Simulation summary

* Al2NP (P-6m2): PBE+D3(BJ) effective mass of electrons 0.13 m0
* WTiO4 (Pmn21), at 6 GPa: MACE-MPA-0 (machine-learned potential) (remark: doubtful: it relaxed to a cell whose proportions differ from the given one's by over 8%) V/N 11.2 Å3/atom
* W4SeTe7 (P3m1): rVV10 (remark: doubtful: it includes the strain energy of another functional's geometry) heat of formation 0.04 eV atom⁻¹
* SnNb3Ge4 (Pmm2): DFT (PBEsol) crystal density 7.188 g/cm^3, nearest-neighbor distance averaged over all atoms 2.623 Å, cell parameter a 2.805 Å, unit-cell edge length b 7.957 Å, c-axis lattice parameter 7.119 Å, mean Nb-site bond distance (CN = 4) 2.692 Å
* Cu2NiSn (Amm2), +2% equibiaxial strain in (001): PET-OMat-S (machine-learned potential) V/N 14.1 Å3/atom; vs observed: unstrained Cu2NiSn (Fm-3m): volume 13.26 Å³/atom (diffraction)
* thortveitite-type In2Ge2O7, biaxially strained by +3.6% in the (010) plane, cell otherwise fixed: DFT (PBE) nearest-neighbor distance averaged over all atoms 1.867 Å, d_min(Ge–first shell) 1.766 Å, d_max from Ge to its first coordination shell 1.813 Å
* RuCo3Si8 (Cmmm): DFT (PBE) cell parameter a 7.617 Å, unit-cell edge length b 11.11 Å, c-axis lattice parameter 3.799 Å, crystal density 5.191 g/cm^3, nearest-neighbor distance averaged over all atoms 2.325 Å, d_min(Co–first shell) 2.286 Å
* MgZnO2 (P3m1), ordered P3m1 structure with 50% unlike-atom pairs: SevenNet-l3i5 (machine-learned potential) energy relative to the P3m1 ordering with 17% unlike pairs -5.284 meV/atom
* PbSn (R-3m), biaxially strained by +3% in the (10-10) plane, cell otherwise fixed: DFT (PBE) DOS near EF (about ±0.2 eV) 0.574 states/eV per atom, ⟨vF⟩ 11.95 10⁵ m/s, direction-averaged in-plane stress σip (positive for tension) 2.165 GPa
* wurtzite InSb: SCAN (remark: doubtful: it includes the strain energy of another functional's geometry) energy relative to zinc blende 10.62 meV/atom
* VWTe4, two-dimensional (2D) nanosheet, at the lattice parameters of TaWTe4: r²SCAN+rVV10 DOS near EF (about ±0.2 eV) 0.295 states/eV per atom, electron spin polarization in an energy window around EF -49.47 %, maximum site-projected spin moment 1.172 μ_B
* HfTaV4 (R-3m), biaxially strained by -4.5% in the (11-20) plane, cell otherwise fixed: PET-MAD-S 1.6 (machine-learned potential) elastic strain energy 66.63 meV/atom, direction-averaged in-plane stress σip (positive for tension) -16.97 GPa
* CrNbO4 (I-4m2), -0.5% biaxial strain in the (110) plane: LDA+U maximum site-projected spin moment 2.953 μ_B
* SnSi4C5 (Imm2), +1% equibiaxial strain in (001): GFN1-xTB (tight binding) (remark: doubtful) effective mass of electrons 0.46 m0
* TiSi3O8 (P-4m2), at 6 GPa: DFT (PBEsol) theoretical VBM–CBM gap 4.43 eV
* Cu2PbO2 (C2/c): DFT (PBE) (remark: doubtful) crystal density 7.810 g/cm^3, c-axis lattice parameter 6.094 Å; vs observed: a = 8.223, b = 8.289, c = 6.015 Å (diffraction, on the paper's own axes)
* ScGa2AlN4 (P4mm): MACE-MPA-0 (machine-learned potential) (remark: without LO-TO splitting) highest Γ-point phonon frequency 697 1/cm
* 3R-WS2: PBE+D3(BJ) (remark: without LO-TO splitting) highest Γ-point phonon frequency 431 1/cm; vs observed: WS2 (P63/mmc): highest zone-centre phonon 438.3 cm⁻¹ (powder, 300 K, infrared reflectance)
* hexagonal CdTe: DFT (PBE) (remark: without LO-TO splitting) highest Γ-point phonon frequency 135 1/cm; vs observed: CdTe (F-43m): highest zone-centre phonon 141 cm⁻¹ (Raman scattering)
* ZrSiO4 (P321), at the lattice parameters of GeSiO4: DFT (PBE) theoretical Eg^dir 4.720 eV
* K2Au2Zr2PN3 (Fmm2): DFT (PBE) theoretical Eg^dir 0.718 eV
* GaP, uniaxial [110] strain of +1%: PW91 effective mass of electrons 0.32 m0; vs observed: GaP (F-43m): electron mass 0.25 m_e (n-type, cyclotron mass, B along [100], pulsed-field cyclotron resonance)
* HfZrO4 (P21/m): DFT (PBE) effective mass of electrons 0.90 m0
* W2TiVO8 (Immm), +1.2% biaxial strain in the (001) plane: hybrid DFT (HSE06) (remark: not the ground state) maximum site-projected spin moment 1.530 μ_B
* LaPd2Ga3 (P6/mmm), biaxially strained by +2.4% in the (10-10) plane, cell otherwise fixed: CHGNet 0.3.0 (machine-learned potential) elastic strain energy 13.04 meV/atom, direction-averaged in-plane stress σip (positive for tension) 4.338 GPa
* Ti2SiN (R-3m), +1.5% biaxial strain in the (11-20) plane: TPSS DOS near EF (about ±0.2 eV) 0.651 states/eV per atom, ⟨vF⟩ 4.013 10⁵ m/s
* ZrI5 (Cmcm): PBE+D3(BJ) crystal density 5.477 g/cm^3, nearest-neighbor distance averaged over all atoms 3.017 Å, cell parameter a 3.863 Å, unit-cell edge length b 13.60 Å, c-axis lattice parameter 16.76 Å, avg. 1NN shell distance (I site) 3.375 Å
* chalcopyrite ZnSnP2 (I-42d), uniaxial [001] strain of -1.5%: PBE0@PBE theoretical VBM–CBM gap 2.30 eV; vs observed: unstrained ZnSnP2 (I-42d): band gap 1.67 eV (295 K, band-to-band photoluminescence)
* FeNiO2 (P3m1): DFT (r2SCAN) net magnetization 1.50 Bohr magnetons per atom
* CdMg2ZnO4 (Pm), shear strain of +3.38% between the [010] and [001] directions: DFT (PBEsol) theoretical Eg^dir 1.402 eV
* Hf7NbN8 (C2/m): SevenNet-l3i5 (machine-learned potential) lowest optical-branch frequency at the BZ center (negative for an imaginary mode) 85.09 1/cm
* CdZnS2 (P-4m2), at 4.5 GPa: DFT (PBEsol) change in cell volume -5.546 %